Calculated properties

With PBEsol, we obtain for a sheet of Sn2SSe (+3.2% uniaxial strain in its plane, at right angles to a shortest lattice vector, other dimensions held) an electron affinity of 3.5 eV.
With GW (G0W0@PBE), we obtain for ZrNiSn half-Heusler ((001) plane strained biaxially by +2%) a theoretical minimum direct energy gap of 1.540 eV. Experiment gives unstrained ZrNiSn (half-Heusler, F-43m) a smallest direct gap of 1.0 eV (single crystal, optical reflectivity with Kramers-Kronig analysis).
With rigid-ion Morse (force field), we obtain for Sn2GeSiO8 (space group Pm, no. 6) an average volume per atom of 10 Å3/atom.
Calculations on Sn2GePb5 (space group Pmm2) with PBE yield an average volume per atom of 39 Å3/atom.
With PBEsol, we obtain for Li3RuC4 (space group Immm, no. 71) (using the Sc3RuC4 cell parameters) an average nearest-neighbor distance ⟨dNN⟩ of 1.788 Å and an average distance from the Li site to its first coordination shell of 2.399 Å.
Calculations on Sr2RuNbO6 (space group C2/m, no. 12) (uniaxially strained by -2% along [010]) with PBEsol yield a density of states within about 0.2 eV of the Fermi energy of 0.331 states/eV per atom, a near-EF spin polarization of -71.86 %, a maximum local spin moment of 0.749 μB, a strain energy of 3.198 meV atom⁻¹ and a uniaxial stress (tension positive) of -3.982 GPa.
With PET-MAD-S 1.6 (machine-learned potential), we obtain for MoZr2N3 (space group P-3m1, no. 164) a wavenumber of the lowest-lying optical phonon at the Brillouin zone centre (negative if imaginary) of 126.1 cm⁻¹.
With revPBE, we obtain for Ti3HfCP3 (space group R3m, no. 160) (uniaxially strained by -4.5% along [0001]) a theoretical energy gap of 0.0 eV.
Calculations on CoNi4Al5 (space group P4/mmm, no. 123) (uniaxially strained by +0.5% along [100]) with PBEsol yield a unit cell dimension c of 14.36 Å, a ρ of 6.108 g/cc, an average nearest-neighbor distance ⟨dNN⟩ of 2.471 Å, a shortest Al nearest-neighbour distance of 2.460 Å, a largest Al–ligand distance in the first coordination shell of 2.480 Å and an average strain perpendicular to the loading direction of -0.176 %.
Calculations on LaIn3 (space group Pm-3m, no. 221) with PBEsol (remark: doubtful) yield a Fermi velocity averaged over the Fermi surface of 5.815 10⁵ m/s.
Calculations on Cd5S3Se2 (space group R3m, no. 160) with PBEsol yield an average volume per atom of 26 Å3/atom.
With PBE, we obtain for α-LiSiNO (ε = -3.6% along [010], all other strain components zero) a hole effective mass mh* harmonically averaged over directions of 2.266 m_0, a strain energy of 7.217 meV atom⁻¹ and a uniaxial stress (tension positive) of -6.580 GPa.